Sb8Se5S7 in Pm | HSE06@PBE | calculated VBM–CBM gap: 1.4 eV
GaSb in Pa-3, (001) surface, 11.3 Å film | vdW-DF-cx | calculated VBM–CBM gap: 0.0 eV; vs lab value: bulk GaSb (phase not stated): band gap 0.7 eV (300 K, bulk)
γ-TiCu in P4/nmm, (100) surface, 7.8 Å film | RPBE | calculated VBM–CBM gap: 0.0 eV
SnPb3Se2Te2 in C2/m, (100) surface, 14.4 Å film | PBEsol | calculated VBM–CBM gap: 0.3 eV
Be2CdZnTe4 in #8 | HSE06 | calculated VBM–CBM gap: 2.7 eV
In3P2As in #44 | revTPSS | calculated VBM–CBM gap: 0.4 eV
Rh (rhodium metal), (111) slab, d_slab = 10.9 Å | vdW-DF-C09 | calculated VBM–CBM gap: 0.0 eV; vs lab value: bulk Rh (Fm-3m): band gap 0 eV (a metal, no gap)
3R-MoTe2 in R3m | GLLB-SC | calculated VBM–CBM gap: 1.2 eV; vs lab value: MoTe2 (2H hexagonal, P63/mmc): band gap 0.83 eV
4H-Ag in P63/mmc, (0001) surface, 16.3 Å film | PBEsol | calculated VBM–CBM gap: 0.0 eV; vs lab value: bulk Ag (Fm-3m): band gap 0 eV (a metal, no gap)
TiSn3O8 in #156 | PBE | calculated VBM–CBM gap: 2.4 eV
MgTiAgTl, (110) film, about 10 Å thick, with In for the outermost Tl | PBE | calculated VBM–CBM gap: 0.0 eV
rhombohedral antimony triiodide | HSE06@PBE | calculated VBM–CBM gap: 2.6 eV; vs lab value: band gap 2.2 eV
TaW5 (100) in #10, d_slab = 10.9 Å | optB88-vdW | calculated VBM–CBM gap: 0.0 eV
BiAsSe2Te in #160, freestanding sheet, 3-layer stack | HSE06@PBE | calculated VBM–CBM gap: 0.8 eV
HfZrO4 in Pc | PBE+rVV10L | calculated VBM–CBM gap: 4.0 eV
9R-zinc sulphide (11-20), d_slab = 3.8 Å | PBE | calculated VBM–CBM gap: 3.0 eV; vs lab value: bulk ZnS (zinc blende, F-43m): band gap 3.7 eV
GaAs (gallium(III) arsenide) | LDA | calculated VBM–CBM gap: 0.5 eV; vs lab value: band gap 1.42 eV (zincblende, 300 K, spectroscopic ellipsometry)
beta-tellurium dioxide in #61 | PBE+D3(BJ) | calculated VBM–CBM gap: 2.1 eV; vs lab value: optical gap 3.7 eV (optical absorption)
Sb2S3 (antimony sulfide) in #166 | HSE06@PBE | calculated VBM–CBM gap: 0.5 eV; vs lab value: Sb2S3 (antimonite, Pnma): band gap 1.7 eV
diaspore (HAlO2) in #62, (010) slab, d_slab = 5.7 Å | PBEsol | calculated VBM–CBM gap: 4.4 eV
In in I4/mmm, (001) surface, 6.8 Å film | LDA | calculated VBM–CBM gap: 0.0 eV; vs lab value: bulk In (I4/mmm): band gap 0 eV (a metal, no gap)
MgSnO2 in #11 | HSE06+D3(BJ) | calculated VBM–CBM gap: 2.6 eV
Mg5ZnO6 (100) in #12, d_slab = 12.8 Å | PBE | calculated VBM–CBM gap: 3.1 eV
Cu4SeSO10 in Cm | LDA | calculated VBM–CBM gap: 0.0 eV